formula & space group & case & method & remark & result & experimental value \\
\hline
chalcopyrite CdGeAs2 & I-42d & - & HSE06+D3(BJ) & - & calculated smallest valence-to-conduction band gap at the same k-point 0.508 eV & band gap 0.53 eV \\
In$_5$As$_4$Sb & R3m, #160 & - & PET-OMAD-S+D3(BJ) (machine-learned potential) & - & E$_f$ -0.09 eV atom⁻¹ & - \\
CsBi$_2$ & Fd$\bar{3}$m, #227 & Sb at the Bi position (Sb$_{\mathrm{Bi}}$), 1/16 substitution & DFT (PBEsol) & - & substitutional energy 0.10 eV & - \\
chalcopyrite MgSnAs$_2$ & - & Sb at the Mg position (Sb$_{\mathrm{Mg}}$), 1/8 substitution & PBEsol+D3(BJ) & doubtful & total magnetic moment per cell 0.240 μ_B; largest local spin magnetic moment μ$_{spin}$ 0.022 μ_B & - \\
Ta$_3$Nb$_2$VC$_3$ & P3m1, #156 & - & DFT (r2SCAN) & - & DOS within ~0.4 eV of E$_F$ 0.348 states/eV per atom & - \\
VMo$_2$NbO$_8$ & Pmmm, #47 & - & DFT (PBE) & doubtful: it includes the strain energy of another functional's geometry & E$_f$ -2.08 eV atom⁻¹ & - \\
B33 ZrNi & Cmcm & (110) surface, 12.5 Å film & MACE-MPA-0 (machine-learned potential) & - & surface energy σ 1.87 J/m^2 & - \\
(010) Li$_2$Ga surface & Cmcm, #63 & 9.4-Å-thick slab & DFT (LDA) & - & calculated bandgap 0.00 eV & - \\
Co$_3$S$_4$ & I4$_1$/amd, #141 & - & DFT (r2SCAN) & - & DOS within ~0.4 eV of E$_F$ 0.603 states/eV per atom & - \\
TaNbO5 & Pm & neutral Nb-on-Ta antisite, 28-atom cell, from the pure elements & PET-OMat-S (machine-learned potential) & - & E$_f$ 1.19 eV & - \\
Ti$_2$SiGe & - & (010)-oriented film, ca. 7 Å thick, in the ordered crystal's own setting, outermost Ge sites occupied by Pd & rev-vdW-DF2 & - & work function 4.30 eV & - \\
Li3Au & Fm-3m & neutral Li-on-Au antisite, 32-atom cell, Au-rich & PET-OMat-S (machine-learned potential) & - & E$_f$ 2.28 eV & - \\
WMoSSe$_3$ & Pmn2$_1$, #31 & - & PET-OMat-S+D3(BJ) (machine-learned potential) & - & E$_f$ -0.71 eV atom⁻¹ & - \\
ordered MoSe$_{0.5}$S$_{0.5}$Te & - & two-dimensional crystal & DFT (LDA) & - & hole effective mass m$_h$* harmonically averaged over directions 1.851 m0 & - \\
Sn3GeI8 & R-3m & - & rVV10 & - & m$_e$* 0.30 m0 & - \\
MgCdCl₄ & - & Va_Cl (q = 0) (next to 1 Cd and 2 Mg) in a sheet, periodic cell with 24 atoms & vdW-DF2 & - & calculated largest energy gap near the Fermi level 3.021 eV; calculated occupied-unoccupied gap 0.000 eV & - \\
alpha-quartz GeO$_2$ & - & - & RPBE & - & mean atomic volume 15.1 Å³/atom & volume 13.53 Å³/atom (diffraction) \\
(101) CuO surface & P4$_2$/mmc, #131 & 7.6-Å-thick slab & PBE+D3(BJ) & doubtful: it includes the strain energy of another functional's geometry & surface energy σ 0.97 J/m^2 & - \\
ilmenite CdSnO3 & R-3 & neutral Sn vacancy, 30-atom cell & DFT (PBE) & - & avg. 1NN radial relaxation around the defect (+ outward, − inward) 0.237 Å; greatest distance moved by any host atom 0.303 Å & - \\
(0001) Mn$_3$Sn surface & P6$_3$/mmc, #194 & 8.6-Å-thick slab & DFT (PBE) & - & nearest-neighbor distance averaged over all atoms 2.562 Å; film thickness t from the outermost nuclear positions 7.059 Å; minimum distance between any two atoms 2.455 Å & - \\
W2Mo2SSe7 & P3m1 & neutral S-on-W antisite (next to 3 S and 3 Se), 36-atom cell & PBE+D3(BJ) & - & calculated occupied-unoccupied gap 0.000 eV & - \\
LaPd$_2$Zn & P6$_3$/mmc, #194 & - & DFT (PBEsol) & - & calculated bandgap 0.00 eV & - \\
NbMo$_3$S$_8$ & Pmm2, #25 & neutral S monovacancy (V$_{\mathrm{S}}$) (site 2 of 4), supercell of 24 atoms & DFT (r2SCAN) & - & DOS within ~0.4 eV of E$_F$ 0.308 states/eV per atom & - \\
SnPbSSe & R3m & neutral Pb-on-S antisite, 28-atom cell, from the pure elements & PET-OMAD-S (machine-learned potential) & - & E$_f$ 2.21 eV & - \\